First-principles data

hafnium copper silicide HfCuSi2 (P4/nmm, tetragonal); r²SCAN+SOC; atomic volume 15.0 Å^3/atom
intermetallic MnFeNiGa (F-43m, cubic), at 5 GPa; SCAN; atomic volume 11.3 Å^3/atom
KPd2P2 (I4/mmm); r²SCAN+SOC; atomic volume 21.5 Å^3/atom
intermetallic TiMo5AlAg (Pmm2, orthorhombic); r2SCAN; atomic volume 15.6 Å^3/atom
SnGe3S2Se2 (R3m), -0.5% biaxial strain in the (0001) plane; SG4; atomic volume 21.1 Å^3/atom
PtSe2Br6 (P-1, triclinic); HSE06+D3(BJ); atomic volume 30.0 Å^3/atom
Ti6Ru2CoNiCu2 (I4mm, tetragonal); PET-OMat-S (machine-learned potential); atomic volume 14.2 Å^3/atom
NaTlCdSe2 (C2/m); optB88-vdW; atomic volume 28.7 Å^3/atom
copper mercury aluminum selenide CuHg2AlSe4 (I-42m, tetragonal); HISS; atomic volume 25.1 Å^3/atom
GeTiO4 (P2/c, monoclinic); r2SCAN; atomic volume 9.7 Å^3/atom
BeCu2SiS4 (I-42m), +3% biaxial strain in the (100) plane; PET-MAD-S 1.6 (machine-learned potential); atomic volume 17.0 Å^3/atom
Zn3PdAg (C2/c), at 7.5 GPa; r²SCAN-L; atomic volume 14.2 Å^3/atom
InGaAsSb (P4mm, tetragonal), -0.75% biaxial strain in the (001) plane; optPBE-vdW; atomic volume 27.3 Å^3/atom
lithium aluminum oxide LiAlO2 (P3m1, trigonal); PET-OMAD-S (machine-learned potential); atomic volume 8.7 Å^3/atom; vs expt.: LiAlO2 (P41212): volume 10.52 Å³/atom (diffraction)
intermetallic Sc3Ir2Ag (P4/mmm, tetragonal); HSE06; atomic volume 17.8 Å^3/atom
intermetallic RuIr (P-6m2, hexagonal); LAK; atomic volume 14.3 Å^3/atom
cesium copper selenide CsCuSe (Cmcm, orthorhombic), +2.4% uniaxial strain along [100]; PBEsol; atomic volume 35.7 Å^3/atom
Hf4FeNi (P4/mmm); r2SCAN; atomic volume 17.6 Å^3/atom
Nb4InB2P (P-6m2, hexagonal); MACE-MPA-0 (machine-learned potential); atomic volume 15.2 Å^3/atom
SrSc2ZrO6 (P-3m1); PET-OMat-S (machine-learned potential); atomic volume 13.9 Å^3/atom
BaCdOSe (P6_3mc, hexagonal); r²SCAN+D4; atomic volume 25.2 Å^3/atom
ordered GaP0.8Sb0.2 (R3m, rhombohedral), at 1.5 GPa; PET-MAD-S 1.6 (machine-learned potential); atomic volume 21.3 Å^3/atom
lithium calcium nitride LiCaN (Pnma, orthorhombic); LDA; atomic volume 13.5 Å^3/atom
sodium gallium oxide NaGaO2 (R-3m, rhombohedral), +3% biaxial strain in the (0001) plane; r2SCAN; atomic volume 10.7 Å^3/atom; vs expt.: unstrained NaGaO2 (Pna21): volume 13.12 Å³/atom (diffraction)
MgCu2SiTe4 (I-42m, tetragonal); r2SCAN; atomic volume 27.8 Å^3/atom
Hf2SnSSe5 (Cm, monoclinic); r²SCAN+D3(BJ); atomic volume 25.5 Å^3/atom
intermetallic TaW3Mo3Al (R3, rhombohedral); vdW-DF2; atomic volume 17.1 Å^3/atom
Li2TlAsI6 (R-3, rhombohedral), -1% uniaxial strain along [0001]; HSE06; atomic volume 38.1 Å^3/atom
γ′-Ni3Al (Pm-3m, cubic), +1% uniaxial strain along [001]; r2SCAN; atomic volume 11.0 Å^3/atom
Si2Ge3C (Imm2, orthorhombic), +1% biaxial strain in the (001) plane; MACE-MPA-0 (machine-learned potential); atomic volume 17.8 Å^3/atom
K2MgSiTe4 (I-4, tetragonal); LDA; atomic volume 33.6 Å^3/atom
Sn2Pt2S7Te (Cm, monoclinic); r²SCAN+D3(BJ); atomic volume 22.7 Å^3/atom